Crystal & Space group & Method & Result & measured \\
\hline
V$_2$O$_3$ (vanadium(III) oxide) & C2/m, no. 12 & r2SCAN & volume 13.5 Å³/atom & V2O3 (R-3c): volume = 9.88 Å³/atom (diffraction) \\
V$_2$Cs$_2$HCl$_5$ & Amm2, no. 38 & r2SCAN+U+rVV10 & formation energy -1.69 eV per atom & - \\